Computed values

Q: What does CHGNet 0.3.0+D3(BJ) (machine-learned potential) give for bismuthinite (Bi₂S₃) in Pnma (-3% axial strain in the [001] direction)?
A: The V/N is 23 A^3/atom.
In the lab, unstrained Bi2S3 (Pnma) shows a volume of 25.35 Å³/atom (diffraction).

Q: What does GW (G₀W₀@HSE06) give for C₂H₆Mg in P2₁/c (at the lattice parameters of C₂H₆Zn)?
A: The theoretical bandgap is 5.2 eV.